Simulation summary

crystal, space group, system, functional, remark, result, measured
Mo2SeTe3, P3m1, -, rev-vdW-DF2, -, lattice constant a 3.476 Å; lattice constant c 13.79 Å; density 7.524 g/cm³; mean distance to the nearest neighbour 2.672 Å, -
La2VCo16, R3m, -, GGA-PBE, -, volume 13 Å³ per atom, -
ordered InGa₀.₅Al₀.₅S₃, "R3, No. 146", -, GGA-PBE, -, density 4.215 g/cm³; mean distance to the nearest neighbour 2.462 Å; lattice constant a 6.384 Å; lattice constant c 17.37 Å; mean distance from the S site to its 4 nearest neighbours 2.566 Å, -
In₃P₂As, "I4̄m2, No. 119", -, GFN1-xTB (tight binding), -, elastic constant C44 25.68 GPa; Poisson's ratio (Hill average) 0.352; Vickers hardness (empirical estimate) 3.102 GPa; longitudinal speed of sound in a polycrystal 4.270 km/s; transverse speed of sound in a polycrystal 2.042 km/s; elastic Debye temperature 227.8 K, -
Ge3Si3N8, Pm, -2% uniaxial strain along [001], GGA-PBEsol, -, "hole mass (harmonic mean over directions) 1.234 m_e; energy relative to the unstrained cell 3.536 meV/atom; uniaxial stress, positive in tension -4.763 GPa", -
AgCuS, "Cmcm, No. 63", -2.4% [100] uniaxial strain, PET-OMAD-S (machine-learned potential), -, volume 18 Å³ per atom, unstrained AgCuS (Cmcm): volume = 18.00 Å³/atom (diffraction)
MgNb2O6, P-421m, +2.25% uniaxial strain along [110], GGA-PBEsol, -, calculated band gap 2.5 eV, "unstrained MgNb2O6 (Pbcn): optical gap = 4.2 eV (single crystal, 15 K, optical absorption edge)"
BaCr₂Fe₂O₇, "R32, No. 155", -, PBE+U, -, largest spin moment on one atom 4.140 μB, -
GaAl₆PAs₆, "Imm2, No. 44", shear strain of +3% between the [010] and [100] directions, GFN1-xTB (tight binding), -, energy relative to the unstrained cell 1.190 meV/atom; shear stress 0.583 GPa, -
ReVS₃Te, "Pmn2₁, No. 31", -, PBE+D3(BJ), -, formation energy -0.7 eV per atom, -
NaAu, Fd-3m, -, GGA-PBE, -, density of states within about 0.2 eV of the Fermi level 0.320 states/eV per atom, -
AsSi₂TaO₈, "I4̄m2, No. 119", -, MACE-MPA-0 (machine-learned potential), -, lowest optical phonon at the zone centre (negative if imaginary) -141.0 cm⁻¹, -
3C-SiC, -, -, r2SCAN meta-GGA, -, calculated smallest direct gap 5.057 eV, "smallest direct gap = 6.0 eV (3C, 298 K)"
FeMnCdPb, "P4mm, No. 99", under an applied pressure of 3 GPa, WC, -, magnetic moment 1.5 μB per atom, -
Fe₂RuPb, "Fm3̄m, No. 225", -, GGA-PBEsol, -, magnetic moment 1.4 μB per atom, -
CuSO₄, "F4̄3m, No. 216", -, MACE-MPA-0 (machine-learned potential), -, lowest optical phonon at the zone centre (negative if imaginary) -123.0 cm⁻¹, -
ordered Ga₀.₅Al₀.₅P, "P4̄m2, No. 115", (001) in-plane biaxial strain of +0.5%, GGA-PBE, -, volume 21 Å³ per atom, -
Ti3CN2, P-3m1, -, PET-OMAD-S (machine-learned potential), -, shear modulus (Hill average) 175.4 GPa; Young's modulus (Hill average) 430.8 GPa; elastic constant C11 489.6 GPa; elastic constant C12 141.0 GPa; elastic constant C13 164.7 GPa; elastic constant C33 457.0 GPa, -
Ho₄Ni₃Ge₁₂, "Pmm2, No. 25", -, GGA-PBE, 4f levels left out, "calculated gap between filled and empty bands at the mesh's k-points, which can be wider than the band gap (0 if under 0.1 eV) 0.00 eV", -
NiSi, "Pm3̄m, No. 221", at the lattice parameters of NiAl, GGA-PBE, -, mean distance to the nearest neighbour 2.506 Å; mean distance from the Si site to its 8 nearest neighbours 2.506 Å, -
TiCo₂Be, "Fm3̄m, No. 225", (110) in-plane biaxial strain of +0.75%, GGA-PBEsol, doubtful, density of states within about 0.2 eV of the Fermi level 0.174 states/eV per atom, -
NiAs-type VP, -, -, GGA-PBE, -, density of states within about 0.4 eV of the Fermi level 0.611 states/eV per atom, -
wurtzite CuH, -, (101̄0) in-plane biaxial strain of +1%, WC, -, calculated smallest direct gap 1.427 eV, -
Sc₂AlN₃, "P3̄m1, No. 164", -, DFT-LDA, -, bulk modulus 234 GPa, -